According to LDA, Rb2Se2S (Cmc21) has an inverse absorption coefficient α⁻¹ at 30.4 nm from time-dependent density functional theory of 74.3 nm, an inverse absorption coefficient α⁻¹ at 58.4 nm from time-dependent density functional theory of 11.2 nm, a reflectivity at 30.4 nm (TDDFT) of 0.37 %, a reflectivity at 58.4 nm (TDDFT) of 6.4 % and a ratio of the absorption depth at 30.4 nm to that at 58.4 nm of 6.6.
At the r²SCAN level, Zn₂NBr (Pna2₁) shows a D_calc of 5.17 g/cc, a decomposition energy (negative if stable) of -105 meV/atom and an E_coh of 2.78 eV/atom.
According to PET-MAD, anharmonic (SCPH), static frequency at 300 K, on a structure that the potential relaxed and DFT didn't, lithium fluoroborate (I4̄) (temperature: 300) has a static frequency of the lowest Γ-point optical phonon at room temperature from SCPH with a machine-learned potential of 46 cm⁻¹.
According to PBE, 1T-iridium ditelluride has a calculated bandgap energy of 0.00 eV. As measured, IrTe2 (C2/m) has a band gap of 0 eV (a metal, no gap).